Computed values

Formula & Space group & Case & expt. & Theory & Remark & Result \\
\hline
SiAsCl & Ima2 & at a pressure of 0.5 GPa & - & r2SCAN+D3(BJ) & - & calculated lowest direct bandgap 1.281 eV \\
Nb3TiO8 & P2/m & -0.75% uniaxial strain along [001] & - & MACE-MPA-0 (machine-learned potential) & - & average volume per atom 11.9 Å³ per atom \\
Ca3ZnO4 & P4/mmm & - & - & r2SCAN+rVV10 & - & average volume per atom 12.7 Å³ per atom \\
ScIn2YN4 & P3m1 & - & - & GGA-PBEsol & - & softest optical mode frequency at q = 0 (negative if unstable) 76.57 cm⁻¹ \\
ordered GaTe0.75Se0.25 & P3m1 & +2.25% biaxial strain in (0001), no Poisson relaxation & - & PBE+D3(BJ) & - & average distance from each atom to its closest neighbor 2.560 Å; minimum distance from Te to its nearest neighbors 2.685 Å; maximum distance from Te to its first-shell neighbors 2.689 Å \\
MnFe2Sn & P4/mmm & same cell size and shape as MnFe2Al & - & GGA-PBEsol & - & average distance from each atom to its closest neighbor 2.428 Å; ⟨d⟩ from the Sn site to its 8 NNs 2.432 Å \\
YScTi2O7 & C2 & -2% uniaxial strain along [100] & - & GGA-PBEsol & - & unit-cell parameter a 6.382 Å; lattice parameter b 9.212 Å; lattice constant c 5.215 Å; calculated density 3.764 g/cm^3; average distance from each atom to its closest neighbor 1.886 Å; minimum distance from Sc to its nearest neighbors 2.066 Å \\
antimony dioxide (SbO2) & I41/amd & - & SbO2 (Pna21): band gap 3.26 eV (powder, UV-vis absorption at room temperature) & LAK & - & calculated energy band gap 0.00 eV \\
NiVMoO7 & P-1 & - & - & PBE+U & - & total magnetic moment per atom 0.30 Bohr magnetons per atom \\
Ca3FeAl2Si3 & P63/mmc & - & - & GGA-PBE & - & E_f -0.30 eV atom⁻¹ \\
YLu2AlN4 & R3m & - & - & SevenNet-l3i5 (machine-learned potential) & - & elastic tensor component C44 105.3 GPa; Poisson's ratio from the Hill-averaged bulk and shear moduli 0.283; speed of sound (longitudinal, polycrystalline) 5.889 km s⁻¹; transverse wave speed cT in a polycrystalline solid 3.242 km s⁻¹; ΘD (elastic) 463.1 K \\
silicon ditelluride (SiTe2) & Ibam & - & - & PBE+D3(BJ) & - & average volume per atom 31.9 Å³ per atom \\
Lu4Ti3O12 & R-3 & same cell size and shape as La4Ti3O12 & - & GGA-PBE & - & average distance from each atom to its closest neighbor 2.080 Å; mean first-shell distance at the Lu site 2.490 Å \\
NbWAl10 & P312 & +1.5% biaxial strain parallel to (0001) & - & MACE-MPA-0 (machine-learned potential) & - & E_strained − E_unstrained 5.711 meV atom⁻¹; mean biaxial stress (tension positive) 3.799 GPa \\
LiMgHBr2 & P2/m & - & - & MACE-MPA-0 (machine-learned potential) & - & E_f -1.12 eV atom⁻¹ \\
Zn6Te5Se & P31m & - & - & r²SCAN & - & harmonic average of the effective mass of holes over crystal directions 0.282 m₀ \\
Zr2SnSiO8 & I-4m2 & - & - & GGA-PBE & - & calculated energy band gap 3.40 eV \\
AuSbS2 & C2/m & - & - & GGA-PBEsol & doubtful & average Fermi velocity 8.133 10⁵ m/s \\
InGaAsSb & Pmm2 & - & - & PBE+D3(BJ) & doubtful: it includes the strain energy of another functional's geometry & E_f -0.13 eV atom⁻¹ \\
LaLuO3 & P3m1 & -2% biaxial strain in the (0001) plane & - & GGA-PBEsol & - & average volume per atom 14.0 Å³ per atom \\
BaSrHf2O6 & Fm-3m & -2.4% biaxial strain parallel to (001) & - & r²SCAN & - & average volume per atom 13.6 Å³ per atom \\
Hf5N5O2 & C2/m & -1% uniaxial strain along [010] & - & MACE-MPA-0 (machine-learned potential) & - & average volume per atom 11.6 Å³ per atom \\
ordered Al0.5In0.5N & R3m & +2% biaxial strain in (0001), no Poisson relaxation & Al0.5In0.5N (alloy, wurtzite, P63mc): optical gap 2.56 eV (film, sputtered on sapphire, degenerate n-type 10^20-10^21 cm-3, Burstein-Moss shifted) & HSE06@PBE & - & calculated lowest direct bandgap 1.813 eV \\
TiTaO4 & P-421m & -2.25% biaxial strain in the (001) plane, other dimensions held & - & HSE & - & highest spin moment of any atom 0.846 μB \\